First-principles data

A sodium-on-cadmium substitution (Na_Cd) in stannite CdCu2GeSe4 (1 in 4) was studied in r²SCAN, where its computed widest gap in the density of states around E_F equals 0.317 eV and its computed energy gap between occupied and unoccupied states equals 0.000 eV. In experiments on undoped CdCu2GeSe4 (α, stannite type, I-42m), the band gap is 1.2 eV. Within r²SCAN50, an arsenic-on-sulfur substitution (As_S) (3-fold site) in CuLaS2 [P2_1/c, no. 14] (1 in 16) (remark: doubtful) is found to have a computed widest gap in the density of states around E_F of 3.260 eV. A selenium-on-oxygen substitution (Se_O) (site 4 of 4) in Hf2O6PbSr [Amm2, no. 38] (1 in 18) was studied in r²SCAN, where its computed widest gap in the density of states around E_F equals 3.465 eV and its computed energy gap between occupied and unoccupied states equals 3.465 eV. Within HSE, As2BaO8Pt [P-3, no. 147] is found to have a computed widest gap in the density of states around E_F of 4.194 eV and a computed energy gap between occupied and unoccupied states of 4.194 eV. Within r²SCAN, an antimony-on-tellurium substitution (Sb_Te) (site 6 of 7) in Cd5Mg2Te7 [R3m, no. 160] (1 in 21) (remark: doubtful: the moment doesn't fit the electron count, so bands are partly filled on this k-mesh) is found to have a computed widest gap in the density of states around E_F of 1.137 eV and a computed energy gap between occupied and unoccupied states of 0.000 eV. Within HSE, As substituting for Se in MgAl2Se4 [P-42m] (1 in 16) is found to have a computed widest gap in the density of states around E_F of 1.631 eV, a computed energy gap between occupied and unoccupied states of 1.631 eV, a M_tot per cell of 1 μ_B and a highest spin moment of any atom of 0.425 μ_B. Within TPSS, neutral arsenic on the aluminum site (As_Al) in AlAs3B2 [P3m1, no. 156] (54-atom cell) is found to have a computed widest gap in the density of states around E_F of 0.205 eV and a computed energy gap between occupied and unoccupied states of 0.205 eV. B substituting for N (site 2 of 2) in AgC4N3 [Ima2] (16.7% B) was studied in DD-RSH-CAM (remark: doubtful), where its computed widest gap in the density of states around E_F equals 3.461 eV. Bi substituting for Se (site 1 of 2) in SeS2 [P1] (1 in 12) was studied in HSE06+D3(BJ), where its computed widest gap in the density of states around E_F equals 1.373 eV, its computed energy gap between occupied and unoccupied states equals 1.373 eV, its M_tot per cell equals 1 μ_B and its highest spin moment of any atom equals 0.374 μ_B. An aluminum-on-boron substitution (Al_B) (site 2 of 2) in B4HgO7 [Pmn2_1, no. 31] (1 in 16) was studied in HSE, where its computed widest gap in the density of states around E_F equals 3.727 eV and its computed energy gap between occupied and unoccupied states equals 3.464 eV. A rhodium-on-nickel substitution (Rh_Ni) in Hf2Ni4Sb4Zr [I-42m, no. 121] (1 in 16) was studied in r²SCAN, where its computed widest gap in the density of states around E_F equals 0.708 eV and its computed energy gap between occupied and unoccupied states equals 0.000 eV. A silicon-on-phosphorus substitution (Si_P) in AlHPRb [P6_3mc, no. 186] (1 in 18) was studied in DD-RSH-CAM, where its computed widest gap in the density of states around E_F equals 2.130 eV, its computed energy gap between occupied and unoccupied states equals 2.130 eV, its M_tot per cell equals 1 μ_B and its highest spin moment of any atom equals 0.326 μ_B. Within HSE, MgSe3Zn2 [I-4m2, no. 119] is found to have a computed widest gap in the density of states around E_F of 2.737 eV and a computed energy gap between occupied and unoccupied states of 2.737 eV. BaFSe2Y [P4/mmm, no. 123] was studied in HSE, where its computed widest gap in the density of states around E_F equals 2.395 eV and its computed energy gap between occupied and unoccupied states equals 2.395 eV. Bi2Ra2Zn [C2/c, no. 15] was studied in M06-SX, where its computed widest gap in the density of states around E_F equals 0.553 eV and its computed energy gap between occupied and unoccupied states equals 0.553 eV. MgZnO2 [Cmmm] was studied in r²SCAN+D3(BJ)-ATM, where its computed widest gap in the density of states around E_F equals 2.590 eV and its computed energy gap between occupied and unoccupied states equals 2.590 eV. In experiments on MgZnO2 (alloy, P63mc), the band gap is 4.5 eV (film).